Calculated properties

We ran PBEsol on a freestanding sheet of SiPH6F and found that its calculated E_gap is 4.89 eV.
When tetragonal ordered Hf0.75Zr0.25O2 [P-4m2] is calculated with PBE0, the calculated E_gap is 6.76 eV.
When a freestanding sheet of CAsH6F is calculated with HSEsol, the calculated E_gap is 5.46 eV.
We ran LDA on trigonal Zr5HfCN5 [P3m1] (under uniaxial strain of +3% in the [1-100] direction) and found that its calculated E_gap is 0.00 eV.
When K2Te [Fm-3m] is calculated with PBE0@PBE, the calculated E_gap is 3.58 eV.
We ran AM05+SOC on trigonal SnGe4Si [P3m1] (under biaxial strain of -2.25% in the (11-20) plane, other dimensions fixed) and found that its calculated E_gap is 0.00 eV.
In experiments on CdSe (phase not stated), the band gap is 1.8 eV (bulk value). We ran r²SCAN+D4 on cubic cadmium selenide CdSe [Fm-3m] (Pnma symmetry before optimization) and found that its calculated E_gap is 0.00 eV.
In the lab, LaScO3 (Pnma) shows a band gap of 6.0 eV (onset of optical conductivity). We ran HSE06 on LaScO3 [R-3c] and found that its calculated E_gap is 5.81 eV.
We ran PBE on HfZr3Au6In6 [I-42m] (-1.6% biaxial strain in the (001) plane) and found that its calculated E_gap is 0.00 eV.
When rhombohedral Pb4SSeTe2 [R3m] is calculated with B3LYP, the calculated E_gap is 1.54 eV.
We ran PBEsol on Sr2ZrTiO6 [P4mm] and found that its calculated E_gap is 1.90 eV.
We ran LDA on cubic potassium molybdenum oxide KMo2O4 [Fd-3m] (remark: not the ground state) and found that its calculated E_gap is 0.00 eV.
We ran B3LYP on Ga3P2As [P3m1] and found that its calculated E_gap is 2.03 eV.
We ran HSE06 on orthorhombic In2Ga2SeTe3 [Fmm2] (under an applied pressure of 6 GPa) (remark: doubtful: the step to a band edge, which was taken from another method's bands, may not hold here) and found that its calculated E_gap is 0.00 eV.
We ran PBE+D3 on InAlGe [P63/mmc] and found that its calculated E_gap is 0.00 eV.
When In2GaAlO6 [R3] is calculated with HSE06@PBE, the calculated E_gap is 3.76 eV.
We ran HSE06@PBE on tetragonal strontium calcium zirconium oxide SrCaZr2O6 [P4/mmm] and found that its calculated E_gap is 5.19 eV.
When rhombohedral yttrium indium aluminum oxide YIn2AlO6 [R3] (under uniaxial strain of +0.8% in the [0001] direction) is calculated with PBEsol, the calculated E_gap is 2.36 eV.
We ran LDA on monoclinic ordered Sn0.5Ge0.5O [Cm] and found that its calculated E_gap is 1.44 eV.
When Zr2HfTiO8 [P1] is calculated with GW (G₀W₀@PBEsol), the calculated E_gap is 4.70 eV.
We ran HSE06@PBE on cubic GeSnO3 [Pm-3m] and found that its calculated E_gap is 3.18 eV.
When hexagonal BaZrSe3 [P63/mmc] (under an applied pressure of 2 GPa) is calculated with WC, the calculated E_gap is 0.00 eV.
When MgCdGe2O6 [Pmn21] is calculated with PBE, the calculated E_gap is 1.85 eV.
When CdS (sphalerite, F-43m) at ambient pressure is measured, the band gap is 2.42 eV (298 K). We ran GW (G₀W₀@PBE) on zincblende CdS (under an applied pressure of 4 GPa) and found that its calculated E_gap is 2.08 eV.